1. Cu3Mn3S8 [R-3m]: r2SCAN density 4.30 g/cm³, energy above competing phases 23 meV/atom, cohesive energy 3.85 eV/atom, states at Fermi level 0.33 per eV per atom
2. chalcopyrite MgSnP2: the RPA on the volume (on r2SCAN's orbitals) volume by the RPA 24.53 Å³ per atom
3. scheelite SrWO4 [I4_1/a]: r2SCAN bulk modulus 74 GPa [measured: bulk modulus 64 GPa]
4. Ti2CdC MAX phase: PBEsol density 6.28 g/cm³, energy above competing phases 18 meV/atom, states at Fermi level 0.56 per eV per atom
5. Ti3TaC2 [R-3m]: r2SCAN volume 13.4 Å³ per atom
6. Cu4MnSe4 [I-42m]: r2SCAN calculated band gap 0.00 eV
7. TiGeSi [C2/c]: r2SCAN density 5.52 g/cm³, energy above competing phases 96 meV/atom, cohesive energy 4.85 eV/atom, states at Fermi level 0.36 per eV per atom
8. ScAsTe [Pnma]: r2SCAN volume 22.5 Å³ per atom
9. CuNi2O4 [Fd-3m]: r2SCAN formation energy -1.00 eV per atom
10. CaPo [Fm-3m]: G0W0 from r2SCAN calculated excess of the least direct gap over the band gap by G0W0, before the exciton 0.15 eV
11. BaGa(BO3)F2 [P6_3/m]: r2SCAN volume 12.4 Å³ per atom [measured: volume 12.54 Å³/atom (diffraction)]
12. Y2ZnSi3 [Fddd], (130) facet: r2SCAN surface energy 1.09 J/m²
13. RaSrNBr [R-3m], (01-15) facet: r2SCAN+rVV10 surface energy 0.48 J/m²
14. MnGaB [Cmmm], (010) facet: r2SCAN surface energy 1.04 J/m²
15. Ni(NH3)2C2O4 [C2/c]: HSE06 calculated band gap 4.22 eV
16. CaW2O7 [Cmc2_1]: r2SCAN volume 13.2 Å³ per atom